DFT results

layered LiCoO₂ [R3̄m], biaxially strained by -1% in the (101̄0) plane; DFT-PBEsol; lowest zone-center optical phonon frequency (negative if imaginary): 247.4 1/cm; κ_l,avg (300 K): 30.75 W/m·K; κ_ph(300 K) perpendicular to the c axis: 42.19 W/m·K; average lattice thermal conductivity of the isotopically pure crystal at room temperature: 31.36 W/m·K [experimental value: unstrained LiCoO2 (R-3m): thermal conductivity 4 W/(m K) (polycrystal, 280 K, steady-state)]
w-BN; DFT-PBEsol; lowest zone-center optical phonon frequency (negative if imaginary): 468.0 1/cm; κ_l,avg (300 K): 726.4 W/m·K; κ_ph(300 K) perpendicular to the c axis: 740.7 W/m·K; c-axis lattice thermal conductivity at room temperature: 698.0 W/m·K; average lattice thermal conductivity of the isotopically pure crystal at room temperature: 1348 W/m·K [experimental value: BN (hexagonal): thermal conductivity 3.9 W/(cm K) (polycrystal, in the basal plane, 298 K, compression-annealed pyrolytic, 2.18 g/cm3, 2 deg mosaic spread, steady-state heat flow); BN (hexagonal, P63/mmc): thermal conductivity 3 W/(m K) (along c, approximate value); BN (zinc blende, F-43m): thermal conductivity 7.4 W/(cm K) (300 K, highest experimentally achieved)]
osmium oxide OsO₂ [P4₂/mnm], biaxially strained by +1% in the (001) plane; PET-OMAD-S (machine-learned potential); lowest zone-center optical phonon frequency (negative if imaginary): 154.3 1/cm
intermetallic InCu₂Sn [P6̄m2]; PET-OMat-S (machine-learned potential); lowest zone-center optical phonon frequency (negative if imaginary): 104.7 1/cm